DFT results

formula; space group; case; functional; net magnetic moment [μB per atom]; measured
GaCo3Fe2; P4/mmm, #123; (110) surface, d_slab = 4.0 Å; DFT-PBEsol; 1.56; -
full-Heusler SnMnNi2; -; (110) surface, d_slab = 6.3 Å; DFT-PBE; 1.12; -
Cr3S4-type Co3Se4; -; (001) surface, d_slab = 15.8 Å; DFT-PBEsol; 0.09; -
Zn2NiMn; P4/mmm, #123; (110) surface, d_slab = 7.4 Å; DFT (LDA); 0.64; -
PtCuLa4O8; Cmmm, #65; -; DFT-PBE; 0.00; -
Ni2Fe3; Immm, #71; (001) surface, d_slab = 19.7 Å; DFT (LDA); 1.67; -
FeCo; P2/c, #13; -; DFT-PBE; 2.17; FeCo (CsCl type (B2), Pm-3m): saturation moment per atom = 2.35 μB (atomically ordered)
VHfS4; Pc, #7; -; DFT-HSE06; 0.17; -
L10 FeNi; -; -; DFT-PBE; 1.64; Fe0.5Ni0.5 (alloy, Fm-3m): saturation moment per atom = 1.69 μB (experimental value quoted from Swartzendruber et al.)
bcc Fe; -; (110) surface, d_slab = 8.0 Å; DFT-PBE; 2.54; -
MgCoF4; Cmmm; -; DFT-PBE; 0.50; -
NiCoFe2; P4/mmm, #123; -; BLYP; 1.94; -
Cu3Ni2; I4/mmm, #139; (110) surface, d_slab = 5.3 Å; DFT-r2SCAN; 0.19; -
NiCo; R-3m, #166; (10-10) surface, d_slab = 3.5 Å; DFT-PBEsol; 1.24; -
SbVTe4; -; two-dimensional structure; DFT-PBE; 0.18; -
CoFeB2; Pmn21, #31; (100) surface, d_slab = 4.5 Å; DFT-PBE; 0.38; -
CuCo; P-6m2, #187; (11-20) surface, d_slab = 4.9 Å; WC; 0.83; -
PdCo2; P-3m1, #164; (11-20) surface, d_slab = 5.3 Å; DFT (LDA); 1.31; -
VTiO4; Cmmm, #65; (010) surface, d_slab = 6.6 Å; DFT-PBE; 0.17; -
RhFe; -; (110)-oriented film, about 11 Å thick, with indium in place of the outermost iron; DFT-PBE; 1.31; -
awaruite (FeNi3); -; -; DFT-r2SCAN; 1.31; saturation moment per atom = 1.2 μB (Cu3Au type, ordered, approximate)
RuCoNbTi; Imma, #74; -; WC; 0.38; -
FeNiAl2; Fm-3m; -; DFT-r2SCAN; 0.20; -
NiGaS2Br2; -; sheet; DFT-r2SCAN; 0.04; -